Compound & Symmetry & System & Functional & Remark & Result & experimental value \\
\hline
Hf$_{8}$N$_{5}$ & #115 & V$_\text{Hf}^{0}$ (site 2 of 4), supercell size: 26 atoms & DFT (r2SCAN) & - & DOS within ~0.4 eV of E$_{F}$ 0.407 states/eV per atom & - \\
A15 Zr$_{3}$Sn & #223 & V$_\text{Zr}^{0}$, supercell size: 32 atoms & DFT (PBEsol) & - & DOS within ~0.4 eV of E$_{F}$ 1.211 states/eV per atom & - \\
BaPb$_{3}$ & #166 & - & DFT (PBEsol) & - & DOS within ~0.4 eV of E$_{F}$ 0.489 states/eV per atom & - \\
Sn$_{3}$Ge$_{2}$Si & #156 & P$_\text{Ge}$ (next to 4 Sn), P doping level: 25% & DFT-LDA & - & DOS within ~0.4 eV of E$_{F}$ 0.193 states/eV per atom & - \\
Cd3S2Se & I4/mmm & - & r²SCAN+rVV10 & doubtful: the average over energy may be far from the value at the Fermi level itself, and can even change the other way & DOS within ~0.4 eV of E$_{F}$ 0.041 states/eV per atom & - \\
NiNb$_{2}$S$_{5}$ & #63 & - & DFT (PBEsol) & - & DOS within ~0.4 eV of E$_{F}$ 0.281 states/eV per atom & - \\
ZrTiVN$_{3}$ & #164 & - & DFT (PBE) & - & DOS within ~0.4 eV of E$_{F}$ 0.551 states/eV per atom & - \\
C15 YIr2 & Fd-3m & neutral H interstitial, 24-atom cell & DFT (r2SCAN) & doubtful: the average over energy may be far from the value at the Fermi level itself, and can even change the other way & DOS within ~0.4 eV of E$_{F}$ 0.651 states/eV per atom & - \\
Zr3CN & R3c & S substituting for C, 12.5% S & DFT-LDA & - & DOS within ~0.4 eV of E$_{F}$ 0.583 states/eV per atom & - \\
CuAl2-type Fe$_{2}$B & - & - & DFT (PBE) & - & DOS within ~0.4 eV of E$_{F}$ 0.784 states/eV per atom; spin polarization P close to the Fermi level -16.79 %; highest spin moment of any atom 1.890 μB & ordered moment 1.9 μB (tetragonal CuAl2-type, for Fe) \\
Sr$_{2}$AgAuP$_{2}$ & #187 & - & DFT (PBE) & - & DOS within ~0.4 eV of E$_{F}$ 0.079 states/eV per atom & - \\
Ba$_{2}$ZrTaO$_{6}$ & #225 & V$_\text{Ba}^{0}$, supercell size: 40 atoms & AM05 & doubtful & DOS within ~0.4 eV of E$_{F}$ 0.143 states/eV per atom & - \\